r²SCAN gives orthorhombic Y$_{2}$ScIn$_{2}$ (space group Immm) a Drude plasma frequency of 2.90 eV, a √⟨v_F²⟩ of 4.00 ×10⁵ m/s, a λ × ρ$_{0}$ of 25.3 ×10⁻¹⁶ Ω m², a min. plasma freq. of 1.91 eV, a ħω_p (max) of 3.97 eV and a ρλ product along the best axis of 15.1 ×10⁻¹⁶ Ω m². r²SCAN predicts that thortveitite-type Zn$_{2}$V$_{2}$O$_{7}$ has a mean atomic volume of 12 Å³ per atom. When Zn2V2O7 (C2/m) is measured, the volume is 12.71 Å³/atom (diffraction). r²SCAN gives orthorhombic YBi$_{2}$WO$_{8}$ (space group Cmmm) an absorption cross section per unit volume of a small sphere in water from 400 to 700 nm of 8.6 μm²/μm³ and an absorption cross section per unit volume of a small sphere in water from 700 to 1350 nm of 1.6 μm²/μm³. r²SCAN shifted to the HSE06 gap predicts that trigonal Y$_{3}$Ga$_{5}$ZrO$_{14}$ (space group P321) has a refractive index perpendicular to the c axis at 589 nm of 1.90 and a refractive index at 589 nm for light polarized along c of 1.95. r²SCAN predicts that trigonal Cs$_{2}$PdPoO$_{6}$ (space group P-3m1) has an average Bader charge of Cs of 0.90 e, an average Bader charge of Pd of 1.41 e, an average Bader charge of Po of 2.79 e and an average Bader charge of O of -1.00 e. r²SCAN+rVV10 gives orthorhombic C$_{14}$H$_{9}$CuN$_{6}$S (space group Ama2) an electron effective mass along a of 3.3 m0, a conduction-band effective mass along b of 3.4 m0 and an electron effective mass along the c axis of 3.8 m0. r²SCAN predicts that Pr2AuP2O (space group C2/m) has a Drude plasma frequency of 1.11 eV, a √⟨v_F²⟩ of 3.76 ×10⁵ m/s, a λ × ρ$_{0}$ of 162 ×10⁻¹⁶ Ω m², a min. plasma freq. of 0.67 eV, a ħω_p (max) of 1.32 eV and a ρλ product along the best axis of 120 ×10⁻¹⁶ Ω m². r²SCAN predicts that Fe3RhAl4 (space group P4/mmm) has a net spin moment of 0.0 Bohr magnetons per atom. r²SCAN+rVV10 shifted to the HSE06 gap gives V4MoSe10 (space group R3m) a theoretical onset–gap separation (E$_{onset}$ − E$_{gap}$) of 0.45 eV, a lowest photon energy with direct absorption coefficient α$_{dir}$ ≥ 10 μm⁻¹ of 1.41 eV, an α$_{dir}$(589 nm) of 35 per μm and an ideal solar conversion efficiency of a 0.5 micron thick PV cell without phonon-assisted absorption of 3.5 %. r²SCAN gives GdCoSi3 (space group I4mm) a gadolinium 5d occupation number per atom of 2.4, an occupied Gd 5d band center relative to the Fermi level of -3.62 eV, a gadolinium 4f occupation number per atom of 7.1, an occupied Gd 4f band center relative to the Fermi level of -5.20 eV, a cobalt 3d occupation number per atom of 8.1 and an occupied Co 3d band center relative to the Fermi level of -2.32 eV. r²SCAN+rVV10 predicts that SrCoGe (space group P4/nmm) has a d ln μ/d ln V of the magnetic moment μ of 0.70 and an inverse volume compressibility of 25.3 GPa. r²SCAN gives Li2ZnSi (space group P63/mmc) a 3d-projected local density of states at the Fermi level per eV per zinc atom of 0.009 and a 3p-projected local density of states at the Fermi level per eV per silicon atom of 0.22.